Calculated properties

compound, space group, case, functional, remark, result
KYZn₄P₄, "P3̄m1, trigonal", -, r²SCAN+rVV10, -, bulk modulus B 65 GPa
LaAl(BO₃)₂, "R3̄, rhombohedral", -, an estimate of Ce³⁺'s light (r²SCAN+U ΔSCF and a learned potential's force constants), -, estimated Ce³⁺ Stokes shift 0.18 eV; estimated spectral width of each of the two luminescence bands of trivalent cerium at 300 K 178 meV
Hf₂TaMoC₄, "R3̄m, rhombohedral", -, DFT (r2SCAN), -, ρ 12.35 g/cm3; signed distance to the hull of all other phases (positive above) 9 meV atom⁻¹; cohesion energy 7.88 eV atom⁻¹; D(E_F) 0.17 per eV per atom
In₆IrO₁₂, "R3̄, rhombohedral", -, r²SCAN+rVV10, -, net magnetization 0.00 μB per atom
Cs2Ir2PtGe3, Cmcm, -, DFT (r2SCAN), -, bulk modulus B 34 GPa
Co₃NiSi₄, "P2₁, monoclinic", -, DFT (r2SCAN), -, shear elastic modulus 118 GPa; E-modulus 304 GPa
ThZrBi, I4/mmm, -, DFT-PBEsol, -, net magnetization 0.00 μB per atom
(001)-oriented Ca₃Sn₂O₇ surface, "Pnma, orthorhombic", -, DFT (r2SCAN), -, surface energy σ 1.21 J/m2
(010)-oriented Cd(OH)F surface, "Pnma, orthorhombic", against: Si, "band alignment (HSE06, as a correction to r²SCAN+rVV10)", -, "CBO vs Si (HSE06, most stable facet) 0.42 eV; HSE06 hole injection barrier from silicon at the most stable surface 2.20 eV; lowest barrier to carrier injection from silicon with the HSE06 hybrid functional 0.42 eV"
Hf5Bi2H4, I4/mmm, -, DFT (r2SCAN), -, net magnetization 0.00 μB per atom
(101̄0)-oriented Ti₂W₂AlC₃ surface, "P6₃/mmc, hexagonal", -, DFT (r2SCAN), -, vacuum work function 4.06 eV
(110)-oriented CuAlO₂ surface, "Pna2₁, orthorhombic", -, DFT (r2SCAN), -, E_vac − E_VBM 4.94 eV
CaZnGe₂N₄, "I4̄, tetragonal", -, hybrid DFT (HSE06), -, calculated direct gap E_g^dir 3.05 eV
Mg₂Ni₂Ta₂O₉, "Pbcn, orthorhombic", -, r²SCAN+U, the magnetic order is undecided, net magnetization 0.00 μB per atom
stannite-type Cu₂ZnGeS₄, -, -, B3LYP, -, atomic volume 19.8 Å^3/atom
MoSi₇Se₈S₇Cl, "P1, triclinic", -, hybrid DFT (HSE06), -, calculated direct gap E_g^dir 2.42 eV